ZnCu2Cl4 (I-42m, No. 121), (101) face, 14.2 Å thick by HSE06 → computed smallest direct gap 3.381 eV
Pd2Ca3 (P4/mbm, No. 127), (100) face, 15.4 Å thick by vdW-DF-C09 (remark: doubtful) → density of states within about 0.2 eV of the Fermi level 0.430 states/eV per atom
Sc2Ni2In (P4/mbm), (100) surface, 10.6 Å film by PBEsol (remark: doubtful) → density of states within about 0.2 eV of the Fermi level 0.645 states/eV per atom
Co2CdF6 (P-31m, No. 162), substitutional Ga on the Co site (GaCo), 1 in every 6 substituted by TASK → net spin moment of the cell 14 μB, largest spin moment on one atom 2.687 μB
AlPtLu (Pnma, No. 62), substitutional Hf on the Lu site (HfLu), 1 in every 8 substituted by r2SCAN+SOC (remark: doubtful: it includes the strain energy of another functional's geometry) → substitution energy 0.61 eV
NiMnN2 (I-42d, No. 122), substitutional Mg on the Ni site (MgNi), 1 in every 8 substituted by HSE06 (remark: doubtful: the cells may differ in a second way, such as a distortion that only some of them made, so their differences needn't come from the stated change) → substitution energy -2.05 eV
chalcopyrite zinc germanium arsenide, substitutional Be on the Zn site (BeZn), 1 in every 8 substituted by mBJ → computed widest gap near the Fermi level 1.154 eV, computed gap between filled and empty levels 1.154 eV [measured: undoped ZnGeAs2 (I-42d): band gap = 1.15 eV]
BiTi4N2S (P-6m2, No. 187), substitutional Sn on the Ti site (SnTi) (site 1 of 2), 1 in every 16 substituted by HSE06 → density of states within about 0.4 eV of the Fermi level 0.370 states/eV per atom
Nb8CN3 (P-3m1, No. 164), substitutional P on the N site (PN) (site 2 of 2), 1 in every 12 substituted by PBEsol → density of states within about 0.4 eV of the Fermi level 0.437 states/eV per atom
zirconium germanate (ZrGeO4) (I41/amd, No. 141) by PBEsol → bulk modulus 208 GPa [measured: ZrGeO4 (I41/a): bulk modulus = 238 GPa (high-pressure angle-dispersive powder X-ray diffraction)]
BaAl2Ti2O8 (P-3) by rigid-ion Morse (force field) → lowest optical phonon at the zone centre (negative if imaginary) 95.72 cm⁻¹
MoTaZr2C4 (P2/m, No. 10) by LDA → density of states within about 0.4 eV of the Fermi level 0.336 states/eV per atom
RuLaBa2O6 (P-1, No. 2), substitutional Hf on the La site (HfLa), 1 in every 4 substituted by PBEsol (remark: not the ground state) → net spin moment of the cell 11 μB, largest spin moment on one atom 1.576 μB
Nb10PtAu (P-1) by r2SCAN → mean distance from Au to its 14 nearest neighbours 3.047 Å
CdMgSSe (Pm, No. 6), (010) face, 6.2 Å thick by HSE12 → electron affinity 3.27 eV
MgAu5Al (P4/mmm) by rev-vdW-DF2 → density of states within about 0.4 eV of the Fermi level 0.287 states/eV per atom